PBEsol gives InAl2As3 (#156) a theoretical lowest direct band-gap energy E_dir of 0.806 eV.
PBE gives Cs2AgInCl6 (Fm-3m) (on the lattice of Cs2AgInBr6) a theoretical lowest direct band-gap energy E_dir of 1.367 eV.
GW (G0W0@PBE) gives RbAgS (#129) a theoretical lowest direct band-gap energy E_dir of 1.482 eV.
SCAN gives Li2AgHF2 (#164) (remark: doubtful: the gap is so narrow that the bands may be crossed or inverted) a theoretical lowest direct band-gap energy E_dir of 2.689 eV.
GW (G0W0@PBE) gives ZrGeO4 (#115) (constrained to the ZrTiO4 lattice) a theoretical lowest direct band-gap energy E_dir of 1.591 eV.
GW (G0W0@PBE) gives A-type Y2O3 (#164) (at 2.5 GPa) a theoretical lowest direct band-gap energy E_dir of 5.920 eV. In the lab, Y2O3 (cubic, Ia-3) at ambient pressure shows a band gap of 5.6 eV.
AM05 predicts that HfZrTi2O8 (Pmm2) (+1.2% uniaxial strain along [001]) has a theoretical lowest direct band-gap energy E_dir of 2.196 eV.
HSE06@PBE predicts that La4N2O3 (Pnnm) has a theoretical lowest direct band-gap energy E_dir of 3.499 eV.
HSE06 gives SrSc2B2O7 (#155) a theoretical lowest direct band-gap energy E_dir of 6.113 eV.
r2SCAN+D3(BJ) predicts that CsGeI2Br (#123) has a theoretical lowest direct band-gap energy E_dir of 0.491 eV.
HSE06 gives cubic HfO2 (Fm-3m) a theoretical lowest direct band-gap energy E_dir of 5.463 eV. Experimentally, HfO2 (monoclinic, P21/c) has a smallest direct gap of 5.61 eV (powder, 300 K, diffuse reflectance).
WC gives Ag2AlGaTe4 (#82) a theoretical lowest direct band-gap energy E_dir of 0.611 eV.